Within the Hubbard-I limit (on PBEsol, with multiplets scaled as the lanthanides' are), the Np-Cu-Al compound NpCu₄Al₈ in I4/mmm is found to have a f-ion valence in the Hubbard-I approximation of 3 and a Hubbard-I excitation energy for fⁿ → fⁿ⁺¹ + valence-band hole of 3.1 eV.
PuNiSi₃ (plutonium nickel silicide) in I4mm was studied in the Hubbard-I limit (on PBEsol, with multiplets scaled as the lanthanides' are), where its f-ion valence in the Hubbard-I approximation equals 3 and its Hubbard-I excitation energy for fⁿ → fⁿ⁺¹ + valence-band hole equals 2.1 eV.
the Pu-Al compound PuAl₄ in Imma was studied in the Hubbard-I limit (on PBEsol, with multiplets scaled as the lanthanides' are), where its f-ion valence in the Hubbard-I approximation equals 3 and its Hubbard-I excitation energy for fⁿ → fⁿ⁺¹ + valence-band hole equals 2.4 eV.
CeCuAs2 in P4/nmm was studied in the Hubbard-I limit (on PBEsol, with multiplets scaled to measurement), where its f-ion valence in the Hubbard-I approximation equals 3 and its Hubbard-I excitation energy for fⁿ → fⁿ⁺¹ + valence-band hole equals 4.4 eV.
BaEuF₄ (barium europium fluoride) in R3̄m was studied in the Hubbard-I limit (on PBEsol, with multiplets scaled to measurement), where its f-ion valence in the Hubbard-I approximation equals 2.
Within the Hubbard-I limit (on PBEsol, with multiplets scaled to measurement), CeZrSb (cerium zirconium antimonide) in P4/nmm is found to have a f-ion valence in the Hubbard-I approximation of 3 and a Hubbard-I excitation energy for fⁿ → fⁿ⁺¹ + valence-band hole of 3.5 eV.